Computed values

r2SCAN+rVV10 gives ZrRuP (space group Pnma) an atomic volume of 15.2 Å³/atom.
SevenNet-0 (machine-learned potential) predicts that ordered K0.5Na0.5Bi4O6I (space group Immm) has an atomic volume of 26.1 Å³/atom.
DFT-PBE predicts that Ag4Al3InTe8 (space group C2) has an atomic volume of 32.3 Å³/atom.
DFT-PBEsol predicts that ordered Hg0.5Zn0.5Se0.5Te0.5 (space group R3m) has an atomic volume of 28.2 Å³/atom.
r2SCAN+D3(BJ) predicts that ordered AlAs0.5P0.5 (space group P-4m2) has an atomic volume of 21.5 Å³/atom.
In experiments on ReSTe (F-43m), the volume is 21.19 Å³/atom (diffraction). DFT-r2SCAN gives ReSTe (space group F-43m) an atomic volume of 21.7 Å³/atom.
PET-OMat-S (machine-learned potential) predicts that WVC (space group Pmn2_1) has an atomic volume of 11.8 Å³/atom.
SevenNet-0 (machine-learned potential) gives Al4GeO8 (space group C2/m) an atomic volume of 10.2 Å³/atom.
RPBE predicts that Cu3Pt (space group Pm-3m) has an atomic volume of 13.4 Å³/atom.
DFT-PBEsol gives ThY3P8 (space group Pm) an atomic volume of 19.0 Å³/atom.
In experiments on PdSe2 (Pbca), the volume is 21.20 Å³/atom (diffraction). DFT (LDA) predicts that PdSe2 (space group Pa-3) has an atomic volume of 18.9 Å³/atom.
PET-OMat-S (machine-learned potential) gives A15 BiNb3 an atomic volume of 19.6 Å³/atom.